1. SnSiO$_4$ [No. 166]: SevenNet-0 (machine-learned potential) (remark: without LO-TO splitting) highest-frequency Γ mode without LO–TO splitting 1159 1/cm
2. KLaZr2O6 [Pmm2]: DFT-PBE (remark: doubtful: it includes the strain energy of another functional's geometry) formation energy from the elements -3.18 eV/atom
3. Pt$_3$Ni$_3$Ge$_2$Si [No. 6]: PET-OMat-S (machine-learned potential) lowest q = 0 optical phonon frequency ν$_{opt}$ (minus sign if imaginary) 66.80 1/cm
4. WNb$_2$Mo$_3$Co$_7$ [No. 160], +1.5% biaxial strain in the (11-20) plane: MACE-MPA-0 (machine-learned potential) average volume per atom 13.3 A^3/atom
5. SiO$_2$ (silica) [No. 9], -3% uniaxial strain along [100]: DFT-r2SCAN conduction-band effective mass 0.55 m_0 [measured: SiO2 (amorphous): electron mass 0.5 m_e (film, tunnelling effective mass, thermally grown thin oxide, Fowler-Nordheim tunnelling)]
6. SiC (silicon carbide) [No. 187]: WC average volume per atom 9.1 A^3/atom [measured: SiC (R3m): volume 10.36 Å³/atom (diffraction)]
7. HfGe [No. 216]: RPBE (remark: without LO-TO splitting) highest-frequency Γ mode without LO–TO splitting 193 1/cm
8. InGa3Al2N6 [Cm], -3% biaxial strain in the (001) plane: DFT (LDA) d$_{max}$ from In to its first coordination shell 2.088 Å, relative change in the (001) interplanar spacing 2.408 %